Calculated properties

* Pd4AuB (C2/m), (10-1) surface: DFT (r2SCAN) (remark: on (10−1), with the saddle 0.64 eV below the gas) kinetic barrier to dissociative adsorption of H2S gas with the r2SCAN meta-GGA 0.00 eV
* Ba2Ga6O11 (Pnnm, #58): a calculation of effective masses (r2SCAN on HSE06's structure, without spin-orbit coupling) electron density-of-states effective mass 0.34 mₑ, density of states effective mass of holes mdh 11.50 mₑ, mean hole effective mass mh* 14.50 mₑ, smallest splitting between the lowest and next conduction bands near the conduction band minimum 0.27 eV, minimum directional electron effective mass 0.33 mₑ, effective electron mass mn* in the direction of largest mass 0.37 mₑ
* cubic strontium titanate (Pm-3m, #221): r2SCAN+rVV10 average volume per atom 12 Å3/atom [experiment: volume = 11.85 Å³/atom (diffraction)]
* Cu2BeSnTe4 (I-4, #82): hybrid DFT (HSE06) average volume per atom 27 Å3/atom
* chalcopyrite BeSiAs2: rev-vdW-DF2 theoretical density 4.07 g/cm³, E_hull (compound itself excluded from the hull) -98 meV per atom
* Hf3Se5 (P31m, #157): r2SCAN+rVV10 B0 29 GPa
* Fe2GaO2(BO3) (Pbam, #55), (001)-oriented surface, on: cation, u: Fe 2.4: r2SCAN+U with 2.4 eV on Fe adsorption energy for H2O bound to a cationic metal or metalloid centre -0.82 eV, adsorption energy for NH3 bound to a cationic metal or metalloid centre -1.07 eV, adsorption energy difference (H2O minus NH3) at a metal or metalloid cation site 0.25 eV
* CeCoGe (P4/nmm): DFT (r2SCAN) B0 70 GPa
* spinel tricobalt tetraselenide (Fd-3m, #227): DFT (r2SCAN) shear modulus μ 50 GPa, modulus of elasticity in tension 125 GPa
* Ni3Pd (I4/mmm): DFT (r2SCAN) B0 205 GPa
* magnesium selenate (Cmcm, #63), non-spin-polarized: DFT (r2SCAN) average volume per atom 12 Å3/atom
* ScNbNi2Sn2 (R3m, #160): r2SCAN+rVV10 average volume per atom 18 Å3/atom
* Y3InO6 (P1, #1): DFT (r2SCAN) theoretical density 5.47 g/cm³, E_hull (compound itself excluded from the hull) 26 meV per atom, E_coh per atom 6.52 eV per atom
* Gd2PdAl3 (P21/m, #11), (10-1)-oriented surface: DFT (r2SCAN) specific surface energy 1.1 J m-2
* Ba3Cu4Sb4 (C2/m), (80-1) surface: DFT (r2SCAN) specific surface energy 0.5 J m-2
* Rb2HgO2 (I4/mmm, #139): DFT (r2SCAN) separation between the STH level and the top of the valence band 0.90 eV, energy gain upon hole self-trapping 0.34 eV